When Ti₄O₅ (I4/m, no. 87) is calculated with DFT (r2SCAN), the near-Fermi-level density of states (DOS, window half-width ≈ 0.2 eV) is 0.429 states/eV per atom.
We ran DFT (r2SCAN) on KFeSe₂ (C2/c, no. 15) (ε_biax = -1.5% in the (001) plane) and found that its electron effective mass is 3.01 mₑ.
We ran HSE06+D3(BJ) on C28H24N2O4S4 (P-1) (at 1.5 GPa) (remark: doubtful: the cell isn't fully relaxed) and found that its volume is 9 A^3/atom. As measured, C28H24N2O4S4 (P-1) at ambient pressure has a volume of 10.78 Å³/atom (296 K, diffraction).
We ran DFT (r2SCAN) on MnFeRhGe (F-43m, no. 216) and found that its volume is 13 A^3/atom.